YbZnS2 [R-3m], at 2 GPa / PBE (remark: 4f levels left out) / harmonic average of the effective mass of holes over crystal directions: 0.526 m_e
Au2Ga [I4/mmm, no. 139] / MACE-MPA-0 (machine-learned potential) (remark: doubtful: it relaxed to a cell whose proportions differ from the given one's by over 8%) / ΔEf: -0.12 eV/atom
AuPtSn8 [C222, no. 21] / PBE / mass per unit volume: 8.702 g/cm3 / mean nearest-neighbour distance: 2.842 angstrom / length of lattice vector a: 6.570 angstrom / b-axis length: 11.76 angstrom / unit cell dimension c: 6.629 angstrom / mean distance d_avg of the 8 nearest atoms from the Pt site: 2.835 angstrom
O7SrV4 [C2/c, no. 15] / PBE+U / magnetic moment: 0.67 μB/atom
YGaAl2N4 [Cm] / AM05 / CBM effective mass: 0.24 m_e
BiSbSeTe2 [P21/m] / PBE+D3(BJ) / ΔEf: -0.22 eV/atom
Cd2GeSiN4 [P21] / PBE+D3(BJ) / harmonic average of the effective mass of holes over crystal directions: 1.132 m_e
Ag3Se2Tl [C2/m, no. 12] / PBE / CBM effective mass: 0.22 m_e
GeBiSbS4 [R3m] / optB88-vdW / calculated direct gap Eg,dir: 0.570 eV
AlC2SiZr4 [Pm, no. 6], under 20 GPa / PBEsol / cell volume per atom: 14.4 A^3/atom
ordered W0.5Mo0.5S2 [P-6m2, no. 187], (0001) biaxial strain, ε∥ = +2.4%, ε⊥ = 0 / vdW-DF / CBM effective mass: 0.68 m_e
NbReS6W, isolated sheet, biaxially strained in plane by +1.2% / HSE06@PBE / calculated direct gap Eg,dir: 1.803 eV
BBe2F2KO3 [R-3c, no. 167] / r²SCAN / cell volume per atom: 11.6 A^3/atom [experiment: volume 11.75 Å³/atom (291 K, diffraction)]
La5Sn3 [P6_3/mcm, no. 193] / PBE / cell volume per atom: 34.5 A^3/atom
MgCdZn2S4 [P3m1], +1.5% uniaxial strain along [11-20] / SevenNet-l3i5 (machine-learned potential) / cell volume per atom: 22.5 A^3/atom
GaAlNAs [P-6m2], on the lattice of GaAlNP / r²SCAN (remark: doubtful) / DOS within ~0.2 eV of EF: 0.059 states/eV per atom
CoSb3V5 [P6_3/mcm, no. 193] / PBE / cell volume per atom: 15.8 A^3/atom
MnPO4 (manganese(III) phosphate) [Cmcm, no. 63], (001) biaxial strain, ε∥ = +2%, ε⊥ = 0 / PBEsol / DOS within ~0.4 eV of EF: 0.142 states/eV per atom / spin polarization ratio near the Fermi energy: 99.91 % / maximum site-projected spin moment: 3.634 μ_B
ordered InSb0.2As0.8 [Cm, no. 8] / PBE / ΔEf: -0.21 eV/atom
Cu6Pt [R-3m, no. 166], (0001) biaxial strain, ε∥ = -3%, ε⊥ = 0 / r²SCAN / calculated electronic band gap: 0.00 eV
CoNiGeSi [Pm] / PBE / smallest first-neighbour distance of silicon: 2.273 angstrom / d_max from Si to its first coordination shell: 2.736 angstrom
ordered Rb0.5K0.5CaF3 [Fm-3m, no. 225] / SevenNet-l3i5 (machine-learned potential) / bulk modulus B: 46 GPa
V2O5 (vanadium(V) oxide) [C2/c, no. 15], with the lattice vectors of Nb2O5 / HSE06 / calculated direct gap Eg,dir: 3.576 eV [experiment: unstrained V2O5 (Pmmn): smallest direct gap 2.3 eV (powder, diffuse reflectance)]
Al3C2F [P-4m2] / r²SCAN / DOS within ~0.2 eV of EF: 0.130 states/eV per atom